First-principles data

At the SevenNet-0 (machine-learned potential) level, ZnSiO3 (Imm2, orthorhombic) shows a volume of 9 A^3/atom. In the lab, ZnSiO3 (C2/c) shows a volume of 11.05 Å³/atom (diffraction). According to rigid-ion Morse (force field), cubic perovskite TiCaO3 (at 1.5 GPa) has a minimum optical phonon frequency ω_min at the Γ point (imaginary modes negative) of 135.2 cm-1. At the r²SCAN level, BaAgAs (P63/mmc) (-1.5% biaxial strain in the (10-10) plane) shows a volume of 27 A^3/atom. In experiments on unstrained BaAgAs (P63/mmc), the volume is 27.32 Å³/atom (diffraction). According to WC, Zn3Au (P-6m2, hexagonal) has a calculated VBM–CBM gap of 0.0 eV. In the lab, Zn3Au (primitive cubic, Pm-3n) shows a band gap of 0 eV (a metal, no gap). At the GGA-PBEsol level, PbHg4SiP4 (Amm2, orthorhombic) (at 4 GPa) shows a DOS within ~0.2 eV of EF of 0.344 states/eV per atom. According to MACE-MPA-0+D3(BJ) (machine-learned potential), AlInO3 (R-3, rhombohedral) has a bulk modulus K of 197 GPa. At the PET-MAD-S 1.6 (machine-learned potential) level, Hf2AuCuSi4 (P-4m2) shows a bulk modulus K of 129 GPa. At the MACE-MPA-0 (machine-learned potential) level, Ti3HfSi4 (Pmmm, orthorhombic) (uniaxially strained by -0.75% along [001]) shows a strain energy of 0.316 meV/atom and a σ (uniaxial, tension positive) of -0.880 GPa. At the SevenNet-0 (machine-learned potential) level, a nanosheet of HfSiTe (isotropic in-plane strain of +2%) shows a strain energy of 7.231 meV/atom and an average in-plane stress (tensile positive) of 2.554 N/m. According to HSE, weberite-type TaY3O7 (C2221, orthorhombic) has a calculated minimum direct energy gap of 5.335 eV. According to TPSS, B1 LiBr (at 1 GPa) (remark: doubtful) has a hole effective mass (harmonic mean over directions) of 0.843 mₑ. At the SevenNet-l3i5 (machine-learned potential) level, B6AlSb7 (R3, rhombohedral) (remark: without LO-TO splitting) shows a highest optical phonon frequency at Γ of 524 cm-1. According to SCAN, BiInCo4 (P-6m2, hexagonal) (at 12 GPa) has a calculated VBM–CBM gap of 0.0 eV. At the MACE-MPA-0 (machine-learned potential) level, Co5Ge2Si3 (C2/m, monoclinic) ((001)-plane biaxial strain: +1.5%) shows a volume of 11 A^3/atom. At the HSE level, La2CoZrO6 (Fm-3m) (remark: not the ground state) shows a largest local magnetic moment (spin contribution) of 2.660 μ_B. At the MACE-MPA-0 (machine-learned potential) level, Ru6MoW (P-6m2, hexagonal) shows a VRH shear modulus G of 161.8 GPa, an isotropic Young's modulus in the Voigt–Reuss–Hill (VRH) scheme of 416.1 GPa, a second-order elastic constant C11 of 539.5 GPa, a second-order elastic constant C12 of 186.1 GPa, a second-order elastic constant C13 of 212.1 GPa and a second-order elastic constant C33 of 620.3 GPa. At the GGA-PBEsol level, HfZrO4 (P-4m2) shows a formation energy per atom of -3.5 eV per atom. According to GGA-PBEsol, ZrHf2Lu (Pmm2, orthorhombic) has a unit-cell parameter a of 3.220 Å, a length of lattice vector b of 5.077 Å, a length of lattice vector c of 5.597 Å, a D_calc of 11.31 g cm⁻³ and an avg. NN distance rNN of 3.133 Å. According to LDA (VWN), CoAg (P4/mmm) (on the lattice of CoPt) has a magnetic moment of 0.8 μ_B/atom. At the MACE-MPA-0 (machine-learned potential) level, Y2PCl3 (P4/mmm) (+1.5% biaxial strain in the (100) plane) shows a volume of 28 A^3/atom. At the PW91 level, LiScF4 (R-3m, rhombohedral) (remark: doubtful) shows an electron effective mass of 8.62 mₑ. At the r²SCAN level, D019 Fe3Sn (P63/mmc) shows a magnetic moment of 2.0 μ_B/atom. In experiments on it, the net moment is 1.7 μB/atom (at 2 K, by SQUID magnetometry, on a single crystal). According to GGA-PBE, Ca2RuNbO6 (P4/mmm) (at 1.5 GPa) has a magnetic moment of 0.0 μ_B/atom. According to GGA-PBE, Sr2RhO4 (I4/mmm) has a DOS within ~0.2 eV of EF of 0.438 states/eV per atom, a spin polarisation in the vicinity of the Fermi level of -48.60 % and a largest local magnetic moment (spin contribution) of 0.685 μ_B. At the GGA-PBEsol level, InGaAlAs3 (Cm) (Cm order with 57% unlike pairs) (remark: doubtful: it includes the strain energy of another functional's geometry) shows a ΔE relative to the Cm ordered structure (71% unlike pairs) of -0.266 meV/atom. At the GGA-PBE level, AuNiNdSi3 (P-6m2, hexagonal) shows a D_calc of 7.907 g cm⁻³, an avg. NN distance rNN of 2.600 Å, a unit-cell parameter a of 5.420 Å, a length of lattice vector c of 3.997 Å and a ⟨d⟩ from the Ni site to its 6 NNs of 2.464 Å. At the HSE06@PBE level, Li2Zn2PAs (R3m) (+3.6% biaxial strain in the (0001) plane) shows a calculated VBM–CBM gap of 1.3 eV. At the r2SCAN+D3(BJ) level, Cd6S3SeTe2 (P3m1) (remark: doubtful: it includes the strain energy of another functional's geometry) shows a formation energy per atom of -0.6 eV per atom. According to GGA-PBEsol, TaTiPb2O6 (P4/mmm, tetragonal) has a DOS within ~0.2 eV of EF of 0.291 states/eV per atom. At the r²SCAN level, IrInAs (F-43m) shows a unit-cell parameter a of 6.188 Å, a D_calc of 10.71 g cm⁻³ and an avg. NN distance rNN of 2.679 Å. At the DFT-LDA level, Zr2Pb3Te7 (I4/mmm, tetragonal) shows a volume of 32 A^3/atom. According to r²SCAN, Co3CdO4 (Pm, monoclinic) (remark: not the ground state) has a N(EF) of 0.055 states/eV per atom, a spin polarisation in the vicinity of the Fermi level of -72.91 % and a largest local magnetic moment (spin contribution) of 2.416 μ_B.